Crystal; Symmetry; Method; E_f [eV/atom]; measured
RbNp2Cl6; P-1, triclinic; r²SCAN+rVV10; -2.32; -
MgNiAl3; Pnma, orthorhombic; r²SCAN; -0.30; -
ordered W0.5Mo0.5Ni; Pm, monoclinic; r²SCAN; 0.03; -
copper indium disulfide; Pnma, orthorhombic; r²SCAN; -0.57; CuInS2 (I-42d): formation enthalpy -222 kJ/mol (give or take 0.034, from 902 to 1,110 K, by Knudsen-cell mass spectrometry)
La4Ni3Sn; Pmm2, orthorhombic; r²SCAN; -0.39; -
YSbS3; P21/m, monoclinic; r²SCAN+rVV10; -1.34; -
TiPd5Au4; C2/m, monoclinic; r²SCAN; -0.30; -
SrMgRhCu; R3m, rhombohedral; r²SCAN; -0.21; -
La6CuTe2; P-62m, hexagonal; r²SCAN+rVV10; -0.84; -
Ba2LuAlSe5; P-1, triclinic; r²SCAN+rVV10; -2.01; -
Sr3Sc2O5Te; P4/mmm, tetragonal; r²SCAN; -3.22; -
CaLa4Mg; P4/mmm; r²SCAN; -0.02; -